First-principles data

Crystal & Symmetry & Case & Functional & Remark & Result & measured \\
\hline
AlB2-type magnesium diboride & P6/mmm & - & PET-OMat-S (machine-learned potential) & - & lowest zone-center optical phonon frequency (negative if imaginary) 325.7 1/cm & - \\
AgAuSn & R3m & - & PET-OMAD-S (machine-learned potential) & - & E$_{form}$ 0.0 eV per atom & - \\
copper antimony disulfide (CuSbS$_2$) & Pnma & - & PBE+D3(BJ) & - & theoretical band gap 0.6 eV & band gap = 1.4 eV (powder, diffuse reflectance) \\
cubic antiperovskite BiCa$_3$N & - & - & PBEsol & - & D$_{calc}$ 4.998 g/cc; avg. NN distance r$_{NN}$ 2.625 Å; unit cell dimension a 4.849 Å; mean bond length between the Bi site and its 12 nearest neighbours 3.429 Å & a = 4.888 Å (powder X-ray diffraction) \\
ordered SrHf$_{0.5}$Ti$_{0.5}$O$_3$ & Amm2 & biaxial ε$_∥$ = +1.5%, (001) plane & r2SCAN & - & cell volume per atom 13 Å^3/atom & - \\
AuCo$_2$Cu$_3$Sn$_6$ & P312 & +3.6% [11$\bar{2}$0] uniaxial strain, lateral dimensions fixed & PBEsol & - & average DOS within approximately ±0.4 eV of the Fermi level 0.550 states/eV per atom; uniaxial normal stress (compression negative) 5.203 GPa & - \\
AlAsBiGa & I2$_1$2$_1$2$_1$ & at the lattice parameters of GaAlAsSb & PET-OMAD-S (machine-learned potential) & - & G$_H$ 27.18 GPa; VRH Young's modulus 71.28 GPa; isotropic Poisson ratio (VRH) 0.311; longitudinal acoustic velocity (polycrystalline average) 4.011 km s⁻¹; S-wave velocity of the polycrystalline material 2.101 km s⁻¹; elastic-constant Debye temperature T$_D$ 237.2 K & - \\
AlB$_2$N$_2$P & P3m1 & - & PET-OMAD-S (machine-learned potential) & - & cell volume per atom 9 Å^3/atom & - \\
Mo7CrN8 & Cm & -1% biaxial strain in the (001) plane & r2SCAN & - & theoretical band gap 0.0 eV & - \\
As2SeS2 & - & sheet & r2SCAN & - & ionisation energy 6.0 eV & - \\
Ba3SnTa2O9 & P63/mmc & - & PBEsol & - & m$_h$* (harmonic average over directions) 0.845 mₑ & - \\
Ge$_2$Sc$_2$Te$_5$ & P$\bar{3}$m1 & - & rev-vdW-DF2 & - & theoretical band gap 0.6 eV & - \\
VFe2Al & Fm-3m & -1% biaxial strain in the (110) plane & PBE & - & lowest zone-center optical phonon frequency (negative if imaginary) 235.9 1/cm & - \\
CoMo$_2$S$_4$ & C2/m & biaxial ε$_∥$ = +1%, (010) plane & GFN1-xTB (tight binding) & - & average DOS within approximately ±0.2 eV of the Fermi level 0.731 states/eV per atom; total energy per atom referenced to zero strain 1.989 meV atom⁻¹; mean biaxial stress (tension positive) 1.979 GPa & - \\
NbO$_8$Ti$_3$ & C2/m & +2.4% [100] uniaxial strain & revTPSS & - & magnetic moment 0.1 μB/atom & - \\
tetragonal barium titanate & P4mm & biaxial ε$_∥$ = -3%, (100) plane & SevenNet-0 (machine-learned potential) & - & total energy per atom referenced to zero strain 15.20 meV atom⁻¹; mean biaxial stress (tension positive) -6.415 GPa & - \\
Al$_2$Au$_2$Th & P4/nmm & biaxial ε$_∥$ = -0.75%, (110) plane & PET-OMat-S (machine-learned potential) & - & lowest zone-center optical phonon frequency (negative if imaginary) 54.54 1/cm & - \\
ordered In$_{1.5}$Al$_{0.5}$O$_3$ & R3 & - & PBE & - & CBM effective mass 0.20 mₑ & - \\
FIn$_2$ & P$\bar{3}$m1 & - & PBEsol & - & cell volume per atom 20 Å^3/atom & - \\
Si2SnGe & P31m & -2% biaxial strain in the (0001) plane & SevenNet-0 (machine-learned potential) & - & cell volume per atom 24 Å^3/atom & - \\
calcium sulfate (CaSO$_4$) & F$\bar{4}$3m & +2% [111] uniaxial strain & RPBE & without LO-TO splitting & maximum zone-center phonon frequency (no LO-TO splitting) 1054 1/cm & unstrained CaSO4 (Cmcm): highest zone-centre phonon = 1160 cm⁻¹ (Raman) \\
α-Si3N4 & P31c & - & non-SCC DFTB (tight binding) & - & cell volume per atom 10 Å^3/atom & volume = 10.49 Å³/atom (diffraction) \\
hafnium germanate (HfGeO$_4$) & P$\bar{4}$m2 & at the lattice parameters of HfVO$_4$ & revTPSS & doubtful & m$_h$* (harmonic average over directions) 1.911 mₑ & - \\
Bi$_3$SbSe$_6$ & - & two-dimensional crystal & HSE03 & - & theoretical band gap 1.1 eV & - \\
AlInO$_3$ & R3m & - & SevenNet-l3i5+D3(BJ) (machine-learned potential) & - & lowest zone-center optical phonon frequency (negative if imaginary) 175.0 1/cm & - \\
ordered Hf$_{0.5}$Ti$_{0.5}$Br$_4$ & P2 & - & SevenNet-l3i5+D3(BJ) (machine-learned potential) & - & lowest zone-center optical phonon frequency (negative if imaginary) 26.13 1/cm & - \\
AgAu$_2$CuSn$_2$ & Immm & +0.75% [001] uniaxial strain & PBE+rVV10L & - & average DOS within approximately ±0.2 eV of the Fermi level 0.357 states/eV per atom & - \\
CGePbTe & - & two-dimensional crystal, isotropic in-plane strain of -1% & LDA & doubtful & vacuum work function 3.5 eV & - \\
SrRuO3 & I4/mcm & +0.75% biaxial strain in the (001) plane & PBEsol & - & (001) out-of-plane strain -0.621 % & - \\
ordered Ge$_{0.5}$Sn$_{2.5}$N$_4$ & I$\bar{4}$ & - & PBE & - & E$_{form}$ 0.3 eV per atom & - \\
cubic lanthanum aluminate & Pm$\bar{3}$m & (001)-plane biaxial strain: +1.5%, cell clamped out of plane & GW (G₀W₀@PBE) & - & theoretical direct band gap 4.807 eV & unstrained LaAlO3 (R-3c): band gap = 5.6 eV (single crystal, optical measurement) \\
ordered W$_{0.75}$Mo$_{0.25}$SeTe & Pm & - & r2SCAN+rVV10 & - & minimum distance from Te to its nearest neighbors 2.691 Å; longest Te–neighbour distance in the first coordination sphere 2.818 Å & - \\